First-principles data

Cs2SnS3 (C2/m) / DFT-r2SCAN / average volume per atom 37.2 Å3/atom
VN3S2Cl2 (P-1) / r²SCAN+rVV10 / average volume per atom 18.8 Å3/atom
Ca2PtSn (Fm-3m) / DFT-PBE / average volume per atom 24.6 Å3/atom
Li3InGe2 (I41/amd) / DFT-r2SCAN / average volume per atom 17.1 Å3/atom
BaMg2Sb2 (P-3m1) / rev-vdW-DF2 / average volume per atom 32.2 Å3/atom [experiment: volume = 31.92 Å³/atom (diffraction)]
EuMgSi (Pnma) / DFT-PBE / average volume per atom 23.7 Å3/atom
Mg7Zr3As4Se6 (R3m), ISPIN = 1 / r²SCAN+rVV10 / average volume per atom 20.3 Å3/atom
Rb2AgPtBr6 (P-1) / HSEsol / average volume per atom 29.8 Å3/atom
Zr4Nb8N3 (P4/mmm) / DFT-r2SCAN / average volume per atom 16.1 Å3/atom
Na4CoO4 (P212121) / DFT-r2SCAN / average volume per atom 12.7 Å3/atom
CsCr2F5 (C2/c) / r²SCAN+U / average volume per atom 16.8 Å3/atom
LiNi2MnO6 (C2) / r²SCAN+U / average volume per atom 10.2 Å3/atom
Cr4GaB4 (Immm) / DFT-PBE / average volume per atom 9.0 Å3/atom
Cd2GeS4 (I-4) / HSEsol / average volume per atom 23.1 Å3/atom
Cs2NaMoF6 (Fm-3m) / DFT-r2SCAN / average volume per atom 17.2 Å3/atom
Ti2VN3 (Immm) / DFT-PBE / average volume per atom 9.3 Å3/atom
distrontium germanide (Sr2Ge) (Fm-3m) / DFT-r2SCAN / average volume per atom 37.2 Å3/atom [experiment: Sr2Ge (Pnma): volume = 33.67 Å³/atom (diffraction)]
caesium tetrachloroaurate (CsAuCl4) (C2/c) / r²SCAN+rVV10 / average volume per atom 30.1 Å3/atom
TiOF2 (R-3) / DFT-PBEsol / average volume per atom 17.5 Å3/atom
PtTiO4 (Imma) / DFT-r2SCAN / average volume per atom 12.8 Å3/atom
KBeB2N3 (R-3c) / DFT-r2SCAN / average volume per atom 13.5 Å3/atom
ordered Rb1.5K0.5NaP (P-3m1) / r²SCAN+rVV10 / average volume per atom 32.2 Å3/atom
Ta2NbB6 (P6/mmm) / DFT-r2SCAN / average volume per atom 9.2 Å3/atom
RbCuF4 (I4/mcm) / DFT-HSE06 / average volume per atom 14.7 Å3/atom
Li3ScO3 (Cm) / DFT-r2SCAN / average volume per atom 9.3 Å3/atom
LuOs2 (P63/mmc) / DFT-r2SCAN / average volume per atom 17.3 Å3/atom
Li6BN3 (P63/m) / DFT-r2SCAN / average volume per atom 8.1 Å3/atom
RbB2O3F (P321) / DFT-r2SCAN / average volume per atom 12.7 Å3/atom
inverse Heusler Mn2CoSi (F-43m) / r²SCAN+rVV10 / average volume per atom 11.1 Å3/atom
BiScF6 (Imma) / DFT-PBE / average volume per atom 24.7 Å3/atom
MnBeB (Pnma) / DFT-r2SCAN / average volume per atom 8.0 Å3/atom
ordered CeSb0.5P0.5 (R-3m) / DFT-PBE / average volume per atom 28.2 Å3/atom